With MACE-MPA-0 (machine-learned potential), we obtain for Zr<sub>2</sub>FeZn<sub>3</sub> in P6<sub>3</sub>/mmc (remark: without LO-TO splitting) a top zone-centre optical mode of 257 1/cm.
With DFT-r2SCAN, we obtain for Hf<sub>2</sub>VRu in P4/mmm (remark: not the ground state) a mean atomic volume of 18 Å³/atom.
Calculations on Mn2O3 in R-3 with SCAN+rVV10 yield a largest on-site spin moment of 4.641 Bohr magnetons. In the lab, Mn2O3 (Pbca) shows an ordered moment of 3.3 μB (for Mn, 2 K, neutron powder diffraction).
With DFT-r2SCAN, we obtain for SrCdH4F8 in F222 a calculated energy gap of 6.6 eV.